Calculated properties

At the Stillinger-Weber (force field) level, rhombohedral Cd3Zn2S3Se2 [R3m, No. 160] (-4.5% strain along [1-100], no Poisson relaxation) shows an energy relative to the unstrained cell of 18.45 meV/atom and a uniaxial stress, positive in tension of -5.487 GPa.

Experimentally, Sr2MgB2O6 (C2/m) has an optical gap of 7.21 eV (single crystal, UV cut-off edge in transmission). At the HSE06+D3(BJ) level, monoclinic Sr2MgB2O6 [C2/m, No. 12] shows a calculated smallest direct gap of 6.571 eV.